First-principles data

## Ag4Al3 intermetallic (I4mm, tetragonal), +1.2% biaxial strain in the (001) plane
DFT-r2SCAN results
V/N: 16.7 A^3/atom

## AgNa2AsS4 (I-4, tetragonal)
PET-MAD-S 1.6 (machine-learned potential) results
V/N: 23.1 A^3/atom

## MgHfPtZn (P4/nmm)
DFT-r2SCAN results
V/N: 17.2 A^3/atom

## RhBaO6I (P312, trigonal)
CHGNet 0.3.0 (machine-learned potential) results
V/N: 15.9 A^3/atom

## Hf8Ru3Au (P4/mmm)
PET-OMat-S (machine-learned potential) results
V/N: 19.1 A^3/atom

## Hf2CrAg intermetallic (P4/mmm, tetragonal)
vdW-DF3-opt2 results
V/N: 17.8 A^3/atom

## MnAg9Au2 intermetallic (P4/mmm, tetragonal)
PET-OMat-S (machine-learned potential) results
V/N: 17.6 A^3/atom

## K3AuSn4 (Pmmn)
DFT-PBEsol results
V/N: 35.3 A^3/atom

## Ta2V (I4/mmm)
HSE12 results
V/N: 16.5 A^3/atom

## Cu5Zn2Ga (I4/mmm)
MACE-MPA-0 (machine-learned potential) results
V/N: 12.8 A^3/atom

## Al8P2As4BiSb (I-42m)
DFT-PBEsol results
V/N: 24.0 A^3/atom

## iridium
DFT-PBEsol results
V/N: 14.1 A^3/atom
measured: volume = 14.15 Å³/atom (diffraction)

## lithium hexafluorostannate (R3, rhombohedral)
DFT-HSE06 results
V/N: 12.2 A^3/atom

## C8H4I2O2 (C2/c)
rVV10 results
V/N: 14.4 A^3/atom

## ScB3N4 (P-43m), P-43m order
DFT-PBEsol results
V/N: 7.7 A^3/atom

## GaAl7P2As6 (Pmm2, orthorhombic)
GFN1-xTB (tight binding) results
V/N: 21.8 A^3/atom

## niobium silicide Nb3Si2 (P4/mbm, tetragonal), -1% biaxial strain in the (110) plane
DFT-PBEsol results
V/N: 15.4 A^3/atom

## C2H3P (Cmc21, orthorhombic), at 4.5 GPa
vdW-DF-C09 results
V/N: 9.4 A^3/atom

## Mo3TaSe6Te2 (Cm, monoclinic), +2% uniaxial strain along [100]
r2SCAN+D3(BJ) results
V/N: 22.4 A^3/atom

## calcium hafnium selenide Ca3Hf2Se7 (I4/mmm, tetragonal)
MACE-MPA-0 (machine-learned potential) results
V/N: 27.5 A^3/atom

## MnFe4Pt3 intermetallic (Pmm2, orthorhombic)
MACE-MPA-0 (machine-learned potential) results
remark: not the ground state
V/N: 13.8 A^3/atom

## neptunium platinum germanide NpPt2Ge2 (I4/mmm, tetragonal)
MACE-MPA-0 (machine-learned potential) results
remark: not the ground state
V/N: 18.6 A^3/atom

## rubidium silver zirconium selenide Rb2Ag2ZrSe4 (C222, orthorhombic)
DFT-HSE06 results
V/N: 31.1 A^3/atom

## NaAlTe2 (P-3m1)
DFT-r2SCAN results
V/N: 27.0 A^3/atom